Q: What does DFT-LDA give for CsCl-type YZn ([001] axis strained uniaxially by -3%)?
A: The mean atomic volume is 20.7 Å3/atom.
Measurements on unstrained YZn (Pm-3m) find a volume of 22.56 Å³/atom (diffraction).

Q: What does DFT-LDA give for NiCuAl₂ [R3m, no. 160]?
A: The mean atomic volume is 12.6 Å3/atom.

Q: What does DFT-LDA give for rock-salt TaC [Fm-3m]?
A: The mean atomic volume is 10.7 Å3/atom.
Experimentally, it has a volume of 11.04 Å³/atom (diffraction).

Q: What does DFT (PBE) give for Ag3Sn [Pm-3m]?
A: The mean atomic volume is 19.5 Å3/atom.
In the lab, Ag3Sn (Pmmn) shows a volume of 18.49 Å³/atom (diffraction).

Task: estimate the r2SCAN meta-GGA result for InGaBN₃ [Imm2, no. 44].
Answer: mean atomic volume 10.5 Å3/atom

Q: What does DFT (PBEsol) give for fcc La [Fm-3m] (+1% biaxial strain in the (001) plane)?
A: The mean atomic volume is 33.8 Å3/atom.
In the lab, unstrained La (Fm-3m) shows a volume of 37.13 Å³/atom (diffraction).

Q: What does DFT (PBEsol) give for NaNCO [R3m, no. 160] (at a pressure of 7.5 GPa)?
A: The mean atomic volume is 11.8 Å3/atom.
Experimentally, NaNCO (R3m) at ambient pressure has a volume of 13.93 Å³/atom (diffraction).

Q: What does r2SCAN+D3(BJ) give for 2H-SnS2 [P-3m1] (-1% biaxial strain in the (0001) plane)?
A: The mean atomic volume is 22.7 Å3/atom.

Q: What does PET-OMAD-S (machine-learned potential) give for In₂AlP₃ [I-4m2, no. 119]?
A: The mean atomic volume is 23.6 Å3/atom.

Q: What does r2SCAN meta-GGA give for AgAl₃ [I4/mmm, no. 139]?
A: The mean atomic volume is 16.5 Å3/atom.

Task: estimate the DFT (PBEsol) result for MgMoN2 [P63/mmc] (-1% biaxial strain in the (0001) plane).
Answer: mean atomic volume 9.4 Å3/atom
Experiment gives unstrained MgMoN2 (P63/mmc) a volume of 9.68 Å³/atom (298 K, diffraction).

Q: What does DFT-LDA give for Ag (ε_biax = +1.5% in the (001) plane)?
A: The mean atomic volume is 16.3 Å3/atom.
Experimentally, unstrained Ag (Fm-3m) has a volume of 16.87 Å³/atom (diffraction).